We ran r2SCAN on GdOsB2 (Pnma) and found that its cell volume per atom is 12.6 A^3/atom.
Experiment gives Li3VO4 (Pmn21) a volume of 10.65 Å³/atom (diffraction). We ran r2SCAN on trilithium vanadate (P-43m) and found that its cell volume per atom is 16.5 A^3/atom.
We ran r2SCAN on B2 Re5 W1 (Amm2) and found that its cell volume per atom is 12.4 A^3/atom.
We ran BEEF-vdW on Ba1 Na1 Sb1 (P-62m) and found that its cell volume per atom is 36.3 A^3/atom.
In the lab, Sc2Te3 (Fddd) shows a volume of 29.41 Å³/atom (298 K, diffraction). We ran r²SCAN+rVV10 on scandium sesquitelluride (R-3m) and found that its cell volume per atom is 30.0 A^3/atom.
We ran r²SCAN+rVV10 on Ba1 F8 Sc2 (Cmmm) and found that its cell volume per atom is 18.4 A^3/atom.
As measured, Bi2 Ge3 Te6 (R3m) has a volume of 28.37 Å³/atom (diffraction). We ran r²SCAN+D4 on Bi2 Ge3 Te6 (Cm) and found that its cell volume per atom is 31.7 A^3/atom.
When Al1 Cu1 Ti1 (Cmcm) is calculated with r2SCAN, the cell volume per atom is 14.4 A^3/atom.
We ran r2SCAN on Cs3 Fe2 S4 (P2/m) and found that its cell volume per atom is 31.5 A^3/atom.
When F6 K1 Mn1 Na2 (P-3) is calculated with r²SCAN+U, the cell volume per atom is 13.5 A^3/atom.
We ran r2SCAN on Co1 Fe2 Se4 (Pban) and found that its cell volume per atom is 24.0 A^3/atom.
We ran r2SCAN on SrScCl5 (I4/mmm) and found that its cell volume per atom is 33.3 A^3/atom.
Experimentally, GdRh (Pm-3m) has a volume of 20.27 Å³/atom (diffraction). When GdRh (Pm-3m) is calculated with PBE, the cell volume per atom is 20.8 A^3/atom.
We ran r2SCAN on Ni3 S2 Th2 (Cmcm) and found that its cell volume per atom is 18.8 A^3/atom.
We ran r2SCAN on C1 N3 Nb1 Sc2 W1 (P3m1) and found that its cell volume per atom is 10.7 A^3/atom.
When SnSe (Fm-3m) is measured, the volume is 27.27 Å³/atom (diffraction). We ran r2SCAN on orthorhombic tin(II) selenide (Pnma) and found that its cell volume per atom is 29.5 A^3/atom.